With PBE, we obtain for a (11$\bar{2}$0) slab of C$_{2}$SiZr in P3m1 (6.6 Å film) (remark: doubtful: it includes the strain energy of another functional's geometry) a surface energy of 1.28 J/m2.
With PBE, we obtain for an Au atom occupying a Ru lattice site in Al$_{2}$Ru in I4/mmm (1 in 9) a lattice constant a of 3.196 Å, a lattice constant c of 8.390 Å, a mean distance from the doped site to its 14 nearest neighbours of 2.860 Å and a change in volume per atom of 1.876 %.
With PBE, we obtain for a neutral O-site vacancy (site 1 of 8) in Hf$_{3}$O$_{8}$Zr in P1 (24-atom cell) a mean outward shift of the defect site's first shell of neighbours of -0.005 Å and a largest shift of a host atom of 0.086 Å.
Calculations on pyrite-type NiS$_{2}$ with MACE-MPA-0 (machine-learned potential) yield a volume of 14.7 Å³/atom. Experimentally, it has a volume of 15.24 Å³/atom (135 K, diffraction).
With PBEsol, we obtain for Fe6PtPd in P4/mmm a lattice constant a of 5.169 Å and a lattice constant c of 3.703 Å.
With optB88-vdW, we obtain for a sheet of molysite (FeCl3) in R-3 (2 layers) (remark: not the ground state) an electron affinity of 7.01 eV.
With r2SCAN, we obtain for spinel MgO$_{4}$Rh$_{2}$ in Fd$\bar{3}$m a lattice constant a of 8.552 Å. When it is measured, a = 8.527 Å (spinel).
With r2SCAN+rVV10, we obtain for Ni substituting for Al in GaAlPSb in Cm (under -1.5% of biaxial strain in the (10-10) plane (on the ordered crystal's own axes), 1 in 9) (remark: doubtful: the moment doesn't fit the electron count, so bands are partly filled on this k-mesh) a net spin moment of the cell of 1.333 μB and a largest spin moment on one atom of 0.725 μB.
Calculations on Al$_{3}$InSb$_{4}$ in P$\bar{4}$3m with PBE yield a calculated band gap of 0.78 eV.
Calculations on CdPbSeTe in R3m with LDA yield a calculated gap between filled and empty levels of 0.000 eV.
With r2SCAN, we obtain for a neutral Ta-on-Ag antisite defect (next to 4 Ag, 6 Al, 2 Ta and 2 Ti) in Ag$_{3}$Al$_{3}$TaTi in Pmm2 (32-atom cell) a density of states within about 0.4 eV of the Fermi level of 0.614 states/eV per atom.
With PBEsol, we obtain for CuCr2Se4 in I41/amd (remark: doubtful: the average over energy may be far from the value at the Fermi level itself, and can even change the other way) a density of states within about 0.4 eV of the Fermi level of 0.346 states/eV per atom.